Computed values

1. strontium cadmium antimonide Sr₂CdSb₂ in Cmc2₁, +1% uniaxial deformation along [001]: HSE06 hybrid DFT (remark: without LO-TO splitting) maximum zone-center phonon frequency (no LO-TO splitting) 150 cm⁻¹
2. SiGe₇ in P-4m2: DFT (PBEsol) formation enthalpy 0.0 eV/atom
3. Li₃Cl₂At in Imm2: HSE06 hybrid DFT bulk modulus K 20 GPa
4. Ru-Rh-Pt compound RuRh₂Pt in P4/mmm: DFT (PBEsol) single-crystal elastic constant C13 209.3 GPa, single-crystal elastic constant C33 478.4 GPa, single-crystal elastic constant C44 180.8 GPa, orientationally averaged unscreened plasma frequency 7.739 eV, ħω_p,ab 8.198 eV, intraband plasma frequency ω_p (E ∥ c) 6.728 eV
5. Re-Os compound ReOs₇ in P-6m2: r2SCAN meta-GGA crystal density 22.32 g/cm³, average nearest-neighbor distance 2.677 Å, unit-cell parameter a 5.490 Å, c lattice constant 4.326 Å, avg. distance from Re to its 12 NNs 2.716 Å, avg. distance from Os to its 12 NNs 2.713 Å
6. EuBi₂O₄I in P4/mmm: LDA+U atomic volume 18 Å³ per atom; vs measured: volume 18.52 Å³/atom (diffraction)
7. Sc8Zr2LiZn in I4/mmm: DFT (PBEsol) DOS within ~0.4 eV of E_F 1.383 states/eV per atom, G_VRH 35.79 GPa, E_VRH 90.21 GPa, single-crystal elastic constant C11 97.41 GPa, single-crystal elastic constant C12 42.32 GPa, single-crystal elastic constant C13 48.56 GPa
8. Ta₄Si₂CN in P-3m1: vdW-DF3-opt1 DOS within ~0.2 eV of E_F 0.349 states/eV per atom
9. silver potassium rubidium fluoride AgK₂Rb₂F₅ in C2/m: PET-MAD-S 1.6+D3(BJ) (machine-learned potential) (remark: doubtful: the cell is unstable against strain in DFT) bulk modulus K 39 GPa
10. BeSnPAs in I2₁2₁2₁: HSE03 directionally averaged hole effective mass (harmonic mean) 0.208 m_e, G_VRH 51.09 GPa, E_VRH 124.5 GPa, Poisson's ratio ν_H in the Hill approximation 0.219, aggregate compressional wave velocity V_P 5.533 km/s, transverse elastic wave velocity in the polycrystal 3.321 km/s
11. Rb₂CsKAg₄S₄ in C2/m, ε_biax = +1% in the (100) plane: r2SCAN meta-GGA atomic volume 28 Å³ per atom
12. Tb-Zn-Sn compound TbZnSn₂ in P4/nmm: DFT (PBEsol) formation enthalpy -0.5 eV/atom
13. CaSn2Sb in P4/mmm, -3% biaxial strain in the (001) plane: MS-B86bl DOS within ~0.2 eV of E_F 0.498 states/eV per atom, average in-plane stress (tensile positive) -2.504 GPa
14. Cu₂BiAlOSe₃ in P1: HSE06 hybrid DFT atomic volume 21 Å³ per atom
15. Cs3NbO2S2 in Imm2: PET-OMat-S (machine-learned potential) atomic volume 38 Å³ per atom
16. HfSn2GeO8 in Cmm2: r2SCAN meta-GGA electron effective mass m* 0.29 m_e
17. Y-Zn-In compound Y₂ZnIn in P4/mmm, -1.2% uniaxial deformation along [001]: MACE-MPA-0 (machine-learned potential) (remark: without LO-TO splitting) maximum zone-center phonon frequency (no LO-TO splitting) 140 cm⁻¹
18. K₂AcSbTe₄ in P2/m: r2SCAN meta-GGA minimum optical phonon frequency ω_min at the Γ point (imaginary modes negative) -37.45 cm⁻¹, relative permittivity ε_r (electronic contribution, averaged over directions) 7.643, static refractive index n(0) averaged over directions 2.765
19. PbSi7C2Ge6 in Imm2, -0.8% uniaxial strain along [001]: BEEF-vdW DOS within ~0.4 eV of E_F 0.210 states/eV per atom
20. Mo-Pt-Au compound Mo₂PtAu in Cmmm: MACE-MPA-0 (machine-learned potential) atomic volume 16 Å³ per atom
21. Cs3NaMoWO8 in P3m1, -0.5% biaxial strain in the (0001) plane: r²SCAN+D3(BJ)-ATM relative permittivity ε_r (electronic contribution, averaged over directions) 2.739, static refractive index n(0) averaged over directions 1.655, refractive index difference n_e − n_o 0.031
22. Y-Ru-Zn compound Y₂RuZn in P4/mmm: revTPSS formation enthalpy -0.3 eV/atom
23. yttrium scandium indium nitride YScIn₂N₄ in P4mm, -1% uniaxial deformation along [001]: Hartree-Fock calculated energy band gap 8.6 eV
24. WTaRuNi in Pmmm: PET-OMat-S (machine-learned potential) formation enthalpy -0.1 eV/atom
25. CdZn₂S₂Se in C222, ε_biax = +0.5% in the (001) plane: HISS calculated E_g (direct) 2.387 eV, elastic strain energy 0.386 meV per atom, average in-plane stress (tensile positive) 0.611 GPa
26. Sc-Zr-In compound ScZrIn₆ in P4/mmm: DFT (PBEsol) DOS within ~0.2 eV of E_F 0.390 states/eV per atom
27. In₂Al₃As₂Sb₃ in R3m, ε_biax = -1.5% in the (0001) plane: r2SCAN meta-GGA elastic strain energy 5.180 meV per atom, average in-plane stress (tensile positive) -1.946 GPa
28. RbGaGeBrCl5 in P1: DFT (PBEsol) (remark: doubtful) directionally averaged hole effective mass (harmonic mean) 4.247 m_e
29. Mg4ZnTe5 in R3m: DD-RSH-CAM+SOC calculated energy band gap 2.8 eV
30. IrRhP₂S₂ in P2₁: r2SCAN meta-GGA highest Γ-point phonon frequency of the simulation cell 470.4 cm⁻¹, enthalpy of mixing ΔH_mix from the P213 end members IrPS and RhPS -0.616 meV per atom
31. Li₂ThGeSe₄ in P2/m: r²SCAN+SOC calculated E_g (direct) 1.600 eV
32. Mg₂ZnC₃N₆ in C2/m: DFT (PBEsol) calculated energy band gap 2.9 eV